Computed values

| compound | symmetry | measured | method | remark | result |
|---|---|---|---|---|---|
| HoIr | Pm-3m, no. 221 | - | LDA | 4f moments left out | Ir spin moment 0.00 μB |
| YNiAl | P-62m, no. 189 | a = 7.04, c = 3.84 Å (ZrNiAl type) | r2SCAN+D4 | - | unit cell dimension a 6.997 Å; cell length c 3.800 Å |
| Sc2Al | P6_3/mmc, no. 194 | - | PBE0 | - | V/N 21.2 A^3/atom |
| GdFeO3 | Pnma | bulk modulus = 182 GPa (GdFeO3-type perovskite, isothermal, from high-pressure compression) | revPBE+D3 | - | B0 169 GPa |
| PtHg2 | P4/mmm | formation enthalpy = -5.5 kcal/mol, or -0.0795 eV/atom | revPBE+D3 | - | formation enthalpy 0.03 eV/atom |
| orthorhombic silver chromate | - | formation enthalpy = -731.5 kJ/mol (298 K, Barin's thermochemical tables) | PBEsol | - | formation enthalpy -1.06 eV/atom |
| α-beryllium chloride | Ibam, no. 72 | volume = 22.58 Å³/atom (diffraction) | vdW-DF3-opt2 | - | V/N 21.3 A^3/atom |
| cubic perovskite thallium manganese chloride | - | a = 5.02 Å (G0, cubic perovskite, 330 K) | rVV10 | - | unit cell dimension a 4.995 Å |
| tetragonal zirconium trialuminide | - | volume = 17.26 Å³/atom (diffraction) | B3LYP | - | V/N 17.7 A^3/atom |
| CoTiO3 | R-3 | - | r2SCAN+D4 | the highest polar mode's | TO(Γ) frequency 674 cm^-1 |
| γ-CuBr | F-43m | zone-centre LO phonon = 170 cm⁻¹ (zincblende, 40 K) | RPBE | - | frequency of the highest optical mode at Γ with LO–TO splitting 130 cm^-1; zone-centre longitudinal optic mode frequency 130 cm^-1 |
| Li2GeO3 | Cmc21 | - | AM05 | - | polycrystalline shear modulus G 41.6 GPa; isotropic modulus of elasticity E 103 GPa; isotropic Poisson's ratio 0.242; C11 125 GPa; C12 40.0 GPa; C13 42.2 GPa |
| beta-caesium sulfate | - | volume = 20.00 Å³/atom (diffraction) | HSE06 | - | V/N 20.8 A^3/atom |
| magnesium metasilicate ilmenite | - | C33 = 382 GPa (ilmenite structure, 298 K), C44 = 106 GPa (ilmenite, single crystal), C66 = 152 GPa (ilmenite, single crystal) | rev-vdW-DF2 | - | C33 346 GPa; C44 100 GPa; C66 144 GPa |
| YbAs | Fm-3m | ordered moment = 0.85 μB (rock salt, for Yb, earlier experiment) | r2SCAN+D3 | - | Yb spin moment 0.48 μB |
| Ba9SrTi10O30 | P4, no. 75 | - | HSE06 | - | computed bandgap 3.37 eV |
| w-indium nitride | - | Debye temperature = 660 K (calorimetric, fit over narrow temperature range, heat capacity Debye fit) | r2SCAN+rVV10 | - | P-wave velocity 5.61 km s⁻¹; shear-wave speed 2.83 km s⁻¹; Debye temperature 379 K |
| KIn(TeO3)2 | Pnma, no. 62 | a = 13.304, b = 5.834, c = 8.251 Å (298 K, diffraction, on the paper's own axes) | r²SCAN | - | unit cell dimension a 13.387 Å; lattice parameter b 5.852 Å; cell length c 8.313 Å |
| hexagonal MnPtGa | - | a = 4.328, c = 5.576 Å (diffraction) | revPBE | - | unit cell dimension a 4.374 Å; cell length c 5.600 Å |
| 9R-BaRuO3 | R-3m | - | vdW-DF-cx | the same as without the splitting, since it is a metal in vdW-DF-cx | frequency of the highest optical mode at Γ with LO–TO splitting 670 cm^-1 |
| europium | Im-3m, no. 229 | - | B3LYP | in the listed cell's axes, as a mean over any domains of the calculated Cmme structure | C11 16.5 GPa; C12 9.83 GPa; C13 9.83 GPa; C33 16.5 GPa; C44 15.3 GPa; C66 15.3 GPa |
| V2CAs MAX phase | - | - | r²SCAN | - | formation enthalpy -0.62 eV/atom |
| CeRhIn5 | P4/mmm, no. 123 | bulk modulus = 78.4 GPa (tetragonal HoCoGa5 type, powder, 295 K, high-pressure x-ray diffraction) | vdW-DF2 | - | B0 46 GPa |
| cubic Laves phase lanthanum dialuminide | Fd-3m, no. 227 | bulk modulus = 69 GPa | LAK | - | B0 72 GPa |